DFT results

[DFT-r2SCAN] LuRb3Ge3O9 (No. 5): calculated density = 4.57 g/cc, decomposition energy (negative if stable) = 1 meV/atom, cohesive energy Ec = 4.96 eV/atom
[DFT-HSE06] KLiCdO2 (P21/c): computed Eg (direct) = 2.94 eV
[DFT-r2SCAN] mercury(II) molybdate (HgMoO4) (No. 88): computed electronic band gap = 2.06 eV
[DFT-r2SCAN] Na2Be2AsP (Pmmn): net magnetic moment μ = 0.00 μ_B/atom
[vdW-DF-cx] niobium oxide dichloride (NbOCl2) (No. 5): cell volume per atom = 20.5 Å³/atom
[DFT-PBE] Li4Na (No. 87): calculated density = 0.72 g/cc, decomposition energy (negative if stable) = 28 meV/atom, cohesive energy Ec = 1.47 eV/atom, D(EF) = 0.49 per eV per atom
[r2SCAN, for the best-conducting or the mean polarisation] PtPdLi4 (No. 191): lowest plasmon excitation energy (polarization-averaged or polarized along the best-conducting direction) = 7.41 eV
[DFT-r2SCAN] CoVP2 (No. 194): formation energy from the elements = -0.65 eV/atom
[optB86b-vdW] Ta2BSe2 (No. 164): decomposition energy (negative if stable) = 5 meV/atom, D(EF) = 0.38 per eV per atom
[derived from HSE06+D3 and from r2SCAN's bands fitted to HSE06's (with spin-orbit coupling)] molybdenum sulfide selenide (MoSeS) (No. 187), temperature: 300, bands: hse06, carriers: holes, doping: 19: computed electronic band gap Eg with SOC included = 1.06 eV [measured: MoSeS (P3m1): optical gap = 1.68 eV (film, 1 layer, photoluminescence)]
[DFT-r2SCAN] Ta2SrS4 (No. 25): calculated density = 6.52 g/cc
[DFT-r2SCAN] dilithium hydrogen phosphate (Li2HPO4) (No. 4): ε(0) = 5.9
[vdW-DF-cx] BiBrF2 (No. 160): cell volume per atom = 19.3 Å³/atom
[r2SCAN, of the electrons alone, at long wavelengths] NaBrCl4 (P4/mbm): n = 1.927, Δn = 0.366
[DFT-HSE06] lead iodide (PbI2) (No. 129): computed electronic band gap = 2.33 eV [measured: PbI2 (hexagonal, P-3m1): band gap = 2.57 eV]
[DD-r2SCANH with spin-orbit coupling] AlAc3O6 (No. 36): DD-r²SCANH direct–fundamental gap difference Eg,dir − Eg = 0.00 eV